With GGA-PBEsol, we obtain for monoclinic C3 Hf2 V1 (C2/m, no. 12) a volume of 11.1 Å³ per atom.
Calculations on trigonal C1 Hf4 Mo2 N5 (P-3m1, no. 164) with r²SCAN yield a volume of 11.1 Å³ per atom.
With DFT-LDA, we obtain for orthorhombic Ir1 Si2 Zr1 (Pmc21, no. 26) a volume of 15.6 Å³ per atom.
With GGA-PBE, we obtain for M'-yttrium tantalate (+1.6% [100] uniaxial strain) a volume of 12.7 Å³ per atom. As measured, unstrained YTaO4 (P2/c) has a volume of 12.21 Å³/atom (diffraction).
With GGA-PBEsol, we obtain for AuSbSe2 (P3m1) a volume of 28.5 Å³ per atom.
Calculations on gamma-germanium(IV) nitride (Fd-3m, no. 227) with GGA-PBEsol yield a volume of 10.0 Å³ per atom.
With MACE-MPA-0 (machine-learned potential), we obtain for chalcopyrite cadmium germanium arsenide (I-42d, no. 122) a volume of 26.3 Å³ per atom.
Calculations on orthorhombic Ge1 Si1 W1 (Ibam, no. 72) (-1.2% [010] uniaxial strain) with GGA-PBEsol yield a volume of 14.0 Å³ per atom.